compound  symmetry  case  method  remark  result  experiment
Ba2FeO6Pt  Fm-3m, #225  (110) in-plane biaxial strain of +1.6%, no out-of-plane cell relaxation  r2SCAN meta-GGA  -  mean distance to the nearest neighbour 2.190 Å; shortest distance from O to its first shell of neighbours 2.023 Å; longest distance from O to its first shell of neighbours 2.062 Å  -
HfPdSb  P-62m, #189  -  PET-OMat-S (machine-learned potential)  -  lowest optical phonon at the zone centre (negative if imaginary) 45.06 cm⁻¹  -
La3RuSn  Pm-3m  at 2 GPa  DFT (PBEsol)  -  density of states within about 0.2 eV of the Fermi level 0.569 states/eV per atom  -
C2Li2N2SSe  P1, #1  P1 chemical order, 67% hetero-pairs  EV93  -  hole mass (harmonic mean over directions) 1.724 m_e  -
C2H12Al2N2  P21/c, #14  -  r2SCAN+D4+SOC  -  formation energy -0.17 eV/atom  -
Fe6Ga2N  Fm-3m, #225  -  MACE-MPA-0 (machine-learned potential)  -  lowest optical phonon at the zone centre (negative if imaginary) 106.1 cm⁻¹  -
Cu4Cd2SiGeS8  Amm2  -  DFT (PBEsol)  -  electron effective mass 0.13 m_e  -
Al4Ga2N3P3  Cm, #8  -  HSE06 hybrid DFT  -  shortest distance from Al to its first shell of neighbours 1.879 Å; longest distance from Al to its first shell of neighbours 2.002 Å  -
CrSCl  Pmmn  -  HSE12  -  largest spin moment on one atom 3.046 μB  -
Br3Zn  C2, #5  -  HSE06 hybrid DFT  -  calculated smallest direct gap 3.619 eV; hole mass (harmonic mean over directions) 1.765 m_e  -
HfW2S8  P-3m1  -  DFT-LDA  -  volume 23.4 Å³/atom  -
BiFeNbO6Sr  R3, #146  -  SevenNet-l3i5 (machine-learned potential)  -  volume 13.9 Å³/atom  -
Ag2Co2Ir3  Cm, #8  ε_biax = +1.6% in the (001) plane  DFT (PBEsol)  -  longest distance from Ir to its first shell of neighbours 3.199 Å; strain normal to the (001) plane -1.577 %  -
IrLaPSi  P4/nmm, #129  -  HSE06 hybrid DFT  -  density of states within about 0.2 eV of the Fermi level 0.276 states/eV per atom; shear modulus (Hill average) 69.99 GPa; Young's modulus (Hill average) 174.8 GPa; elastic constant C11 247.9 GPa; elastic constant C12 106.9 GPa; elastic constant C13 46.42 GPa  -
CNNb2Ta2  P3m1, #156  -  PET-OMAD-S (machine-learned potential)  without LO-TO splitting  highest zone-center phonon 648 cm-1  -
Ge5Pb3Se2Te6  Cm, #8  ε_[100] = -0.5%, uniaxial  DFT (PBEsol)  doubtful: the gap is so narrow that the bands may be inverted  hole mass (harmonic mean over directions) 0.101 m_e  -
AuInSr  Pnma, #62  -  r2SCAN meta-GGA  -  formation energy -0.75 eV/atom  -
Na2TlInI4  Imma  -  PET-MAD-S 1.6 (machine-learned potential)  without LO-TO splitting  highest zone-center phonon 143 cm-1  -
HfO10SnZr3  R3m, #160  -  SevenNet-0 (machine-learned potential)  -  shear modulus (Hill average) 89.83 GPa; Young's modulus (Hill average) 237.6 GPa; elastic constant C11 343.2 GPa; elastic constant C12 146.1 GPa; elastic constant C13 188.4 GPa; elastic constant C33 280.1 GPa  -
B2GaN4Sc  I-4m2, #119  -  HSE06 hybrid DFT  -  volume 10.4 Å³/atom  -
CdInLi2  F-43m, #216  -  PET-OMAD-S (machine-learned potential)  -  shear modulus (Hill average) 21.02 GPa; Young's modulus (Hill average) 53.86 GPa; elastic constant C11 50.13 GPa; elastic constant C12 36.41 GPa; elastic constant C44 42.50 GPa; Poisson's ratio (Hill average) 0.281  -
PtSrTl6  P4/mmm, #123  -  DFT (PBEsol)  -  formation energy -0.11 eV/atom  -
AuCeGe  P63mc, #186  ε_biax = -2.4% in the (11-20) plane  mBEEF  -  spin polarisation near the Fermi level 91.63 %; largest spin moment on one atom 0.919 μB  unstrained AuCeGe (P63mc): ordered moment 1.1 μB (for Ce, neutron powder diffraction)
AsIn3PSb  Pm, #6  ε = -3.6% along [100], all other strain components zero  SCAN  doubtful  extinction coefficient at 589 nm 1.078  -
Se  C2/c  -0.5% biaxial strain in the (001) plane  r2SCAN+D3(BJ)  -  lattice constant a 20.20 Å; lattice constant b 10.22 Å; lattice constant c 9.189 Å; density 4.489 g/cm³; mean distance to the nearest neighbour 2.347 Å; shortest distance from Se to its first shell of neighbours 2.337 Å  unstrained Se (grey, P3121): density 4810 kg/m³
Hf4S3Se7Sn  P3m1, #156  ε_[1-100] = +0.8%, uniaxial  PET-MAD-S 1.6+D3(BJ) (machine-learned potential)  -  volume 24.5 Å³/atom  -
C14H12Cl6Si2  P-1, #2  -  HSE06+D3  -  volume 13.7 Å³/atom  volume 13.78 Å³/atom (293 K, diffraction)
TiSn3S8  R-3m  -1% biaxial strain in the (11-20) plane  PBEsol0  -  calculated smallest direct gap 2.035 eV  -
Co4RuSi5  Cmmm, #65  -  RPA@PBEsol  doubtful: it includes the strain energy of another functional's geometry  formation energy -0.27 eV/atom  -
CoGe2Ni3Si2  Amm2, #38  -  SevenNet-0 (machine-learned potential)  without LO-TO splitting  highest zone-center phonon 384 cm-1  -
NbCo4Al  F-43m  -  PET-OMat-S (machine-learned potential)  without LO-TO splitting  highest zone-center phonon 386 cm-1  -
tetragonal SRO327  -  ε_biax = +1% in the (110) plane  MACE-MPA-0 (machine-learned potential)  -  energy relative to the unstrained cell 1.733 meV/atom; mean in-plane stress, positive in tension 2.044 GPa  -